compound, space group, system, functional, result, lab value
NaMn8O13, R-3, -, PBE+U, lattice constant a 7.821 Å; lattice constant c 14.27 Å, -
Mg3ZnTe4, No. 215, -1% (111) biaxial strain, PBE, lattice constant a 6.402 Å; density 4.106 g/cm³; mean distance to the nearest neighbour 2.731 Å; shortest distance from Mg to its first shell of neighbours 2.796 Å; longest distance from Mg to its first shell of neighbours 2.809 Å; strain normal to the (111) plane 0.752 %, -
Sn3Pb3C4Ge2, No. 156, P = 3 GPa, rev-vdW-DF2, lattice constant a 3.844 Å; lattice constant c 19.55 Å; density 7.771 g/cm³; mean distance to the nearest neighbour 2.285 Å; shortest distance from Ge to its first shell of neighbours 2.539 Å; longest distance from Ge to its first shell of neighbours 2.737 Å, -
TaNb2AsP2, No. 8, uniaxially strained by +2% along [100], PBE, lattice constant a 12.27 Å; lattice constant b 3.363 Å; lattice constant c 10.11 Å; density 8.366 g/cm³; mean distance to the nearest neighbour 2.560 Å; shortest distance from Ta to its first shell of neighbours 2.553 Å, -
W2CoNiSi2, No. 166, -, PBEsol, lattice constant a 3.942 Å; lattice constant c 19.56 Å; density 10.25 g/cm³; mean distance to the nearest neighbour 2.407 Å, -
MgZnO2, Pmn21, -1% uniaxial strain along [010], PBE, lattice constant a 3.315 Å; lattice constant b 5.617 Å; lattice constant c 5.257 Å; density 4.128 g/cm³; mean distance to the nearest neighbour 1.987 Å; shortest distance from O to its first shell of neighbours 1.983 Å, -
Ti2CN, R-3m, -0.8% uniaxial strain along [0001], PBEsol, lattice constant a 3.012 Å; lattice constant c 29.23 Å; density 5.283 g/cm³; mean distance to the nearest neighbour 2.111 Å; shortest distance from Ti to its first shell of neighbours 2.105 Å; longest distance from Ti to its first shell of neighbours 2.141 Å, -
Fe2Co2PdNi3, No. 25, -, PBEsol, lattice constant a 3.559 Å; lattice constant b 3.568 Å; lattice constant c 7.044 Å; density 9.503 g/cm³; mean distance to the nearest neighbour 2.466 Å; shortest distance from Pd to its first shell of neighbours 2.520 Å, -
Ti2TaNbRu4, No. 123, +2.4% (001) biaxial strain, PBEsol, lattice constant a 3.134 Å; lattice constant c 12.23 Å; density 10.70 g/cm³; mean distance to the nearest neighbour 2.676 Å; shortest distance from Ti to its first shell of neighbours 2.653 Å; longest distance from Ti to its first shell of neighbours 2.680 Å, -
MgCdCr4Se8, No. 216, NSP calculation, PBEsol, lattice constant a 10.34 Å; density 5.861 g/cm³; mean distance to the nearest neighbour 2.421 Å, -
AgO4I, No. 121, +0.5% (001) biaxial strain, PBE+D3(BJ), lattice constant a 5.246 Å; lattice constant c 7.079 Å; density 5.093 g/cm³; mean distance to the nearest neighbour 1.918 Å; shortest distance from O to its first shell of neighbours 1.811 Å; longest distance from O to its first shell of neighbours 1.811 Å, unstrained AgO4I (I41/a): density = 5.57 g/cm³
FeCo2NiB2, No. 8, -2% (010) biaxial strain, PBEsol, lattice constant a 6.790 Å; lattice constant b 4.266 Å; lattice constant c 4.839 Å; density 8.441 g/cm³; mean distance to the nearest neighbour 2.080 Å; shortest distance from B to its first shell of neighbours 2.069 Å, -
Pb2AlNbO6, No. 123, +1.2% (110) biaxial strain, PBEsol, lattice constant a 3.949 Å; lattice constant c 7.894 Å; density 8.502 g/cm³; mean distance to the nearest neighbour 2.096 Å; shortest distance from Al to its first shell of neighbours 1.953 Å; longest distance from Al to its first shell of neighbours 1.975 Å, -
HfTiNbN3, P3m1, -, PBE, lattice constant a 3.123 Å; lattice constant c 7.615 Å; density 9.329 g/cm³; mean distance to the nearest neighbour 2.184 Å, -
ZnSnN2, No. 156, -, PBE, lattice constant a 3.424 Å; lattice constant c 5.544 Å; density 6.256 g/cm³; mean distance to the nearest neighbour 2.066 Å, -
In8N5P3, No. 156, +1.5% (0001) biaxial strain, PBE, lattice constant a 3.853 Å; lattice constant c 24.65 Å; density 5.667 g/cm³; mean distance to the nearest neighbour 2.288 Å; shortest distance from In to its first shell of neighbours 2.181 Å; longest distance from In to its first shell of neighbours 2.550 Å, -
Sc2H3P3O9, No. 176, -, PBE, lattice constant a 8.544 Å; lattice constant c 7.801 Å; density 2.221 g/cm³; mean distance to the nearest neighbour 1.551 Å; shortest distance from Sc to its first shell of neighbours 2.026 Å; longest distance from Sc to its first shell of neighbours 2.220 Å, "a = 8.306, c = 7.697 Å (293 K, diffraction)"
ScNi6O8, No. 2, -, PBE+U, lattice constant a 6.520 Å; lattice constant b 6.554 Å; lattice constant c 6.578 Å, -
Cu2InAlO4, C2/m, -, PBEsol, lattice constant a 11.52 Å; lattice constant b 3.053 Å; lattice constant c 5.425 Å; density 5.855 g/cm³; mean distance to the nearest neighbour 1.887 Å; β of the conventional cell 98.25 °, -
Nd2S2Te, No. 164, -, PBE, lattice constant a 4.628 Å; lattice constant c 7.725 Å; density 5.564 g/cm³; mean distance to the nearest neighbour 2.898 Å, "a = 4.611, c = 7.695 Å (diffraction)"
CrNbN2, R-3m, -, PBEsol, lattice constant a 3.036 Å; lattice constant c 14.18 Å; density 7.609 g/cm³; mean distance to the nearest neighbour 2.085 Å, -
tetragonal perovskite SrTaNO2, -, +2.4% (001) biaxial strain, PBEsol, lattice constant a 5.729 Å; lattice constant c 8.116 Å; density 7.844 g/cm³; mean distance to the nearest neighbour 2.161 Å; shortest distance from Ta to its first shell of neighbours 2.029 Å; longest distance from Ta to its first shell of neighbours 2.052 Å, "unstrained SrTaNO2 (tetragonal perovskite, I4/mcm): a = 5.703 Å (powder, X-ray Rietveld refinement)"
HfTi6C7, No. 166, P = 8 GPa, PBE, lattice constant a 3.072 Å; lattice constant c 52.50 Å; density 6.384 g/cm³; mean distance to the nearest neighbour 2.164 Å; shortest distance from Ti to its first shell of neighbours 2.157 Å; longest distance from Ti to its first shell of neighbours 2.158 Å, -
ZrAgTeSe, No. 160, P = 8 GPa, PBEsol, lattice constant a 3.625 Å; lattice constant c 21.95 Å; density 8.091 g/cm³; mean distance to the nearest neighbour 2.731 Å; shortest distance from Te to its first shell of neighbours 2.851 Å; longest distance from Te to its first shell of neighbours 2.872 Å, -